## MgCa2PAs [Cmc2_1]
mTASK results
calculated band gap: 2.63 eV

## Nb4Ru2Mo3 [P-3m1]
optB86b-vdW results
calculated band gap: 0.00 eV

## Cu3Li [Pmm2]
PBEsol results
calculated band gap: 0.00 eV

## pyrite-type GeN2 [Pa-3], (001) biaxial strain, ε = +0.5%
RS-DDH results
calculated band gap: 3.70 eV

## AgLuFr2Br6 [Fm-3m], under uniaxial strain of -0.75% in the [110] direction
PBEsol results
calculated band gap: 2.75 eV

## NiFe2Hf3 [P4/mmm], uniaxial strain ∥ [100]: +3%, transverse dimensions constant
HSE06 results
calculated band gap: 0.00 eV

## Na3Ag2H5 [C2/m]
GW (G0W0 from r2SCAN) results
calculated band gap: 2.60 eV

## TlLaOSe2 [Aem2], keeping the LaInOSe2 lattice
HSE06 results
calculated band gap: 1.47 eV

## SnTi3 [Pm-3m], under uniaxial strain of -0.5% in the [111] direction
HSE06 results
calculated band gap: 0.00 eV

## Ga3Rh6Zr2Hf [Immm], at 2.5 GPa
optB88-vdW results
calculated band gap: 0.00 eV

## Al2Au2MgBa [P-3m1]
MGGAC results
calculated band gap: 0.00 eV

## Mn2HfO6 [P-31m]
HSE06 results
remark: not the ground state
calculated band gap: 3.55 eV

## NiZnTe [P4/nmm]
r2SCAN results
calculated band gap: 0.00 eV

## Hg7MgSSe7 [P3m1]
M05-2X results
calculated band gap: 2.52 eV

## CaRbSbI6 [P312]
LDA (VWN) results
calculated band gap: 2.52 eV

## Ga2Cu4Pt5Ni [C2/m], at 8 GPa
SOGGA results
calculated band gap: 0.00 eV

## BSe [Fm-3m]
HSE06 results
calculated band gap: 0.00 eV

## SrH2PbO2BrCl [Cm]
HSE06 results
calculated band gap: 4.42 eV

## Y2ScCuAg2O6 [C2]
B1WC results
calculated band gap: 3.56 eV

## AlInTe3 [C2/m]
DD-RSH-CAM results
calculated band gap: 0.81 eV

## GaScN2 [P2/m]
LDA results
calculated band gap: 1.14 eV

## CuCs [Pm-3m]
sX-LDA results
calculated band gap: 0.00 eV

## BiS2 [P-1]
HSE06+D3(BJ) results
calculated band gap: 1.66 eV
experiment: BiS2 (C2/m): optical gap = 1.1 eV (at an unstated temperature, by UV-Vis-NIR spectroscopy)

## MnBaCs2Br6 [P-3m1]
HSE06 results
calculated band gap: 4.32 eV

## Ta4CN3 [Cmm2]
HSE06 results
calculated band gap: 0.00 eV

## MgCdSTe [P3m1], -0.5% uniaxial strain along [0001]
revTPSS results
calculated band gap: 0.89 eV

## AuAlBa2 [Amm2]
HSE06 results
calculated band gap: 0.00 eV

## ZrMgN2 [Pnma], keeping the MgTiN2 lattice
PBEsol results
calculated band gap: 1.13 eV

## BaLaCuO4 [I4mm], +1% biaxial strain in the (001) plane
PBEsol+DMFT results
calculated band gap: 0.00 eV

## Ga2BaSi2 [P-3m1], keeping the BaAl2Si2 lattice
LDA results
calculated band gap: 0.00 eV

## PbLiSeI [R3m]
PBE0 results
calculated band gap: 2.81 eV

## wurtzite CdS [P63mc]
HSE06 results
calculated band gap: 1.99 eV
experiment: band gap = 2.42 eV (hexagonal)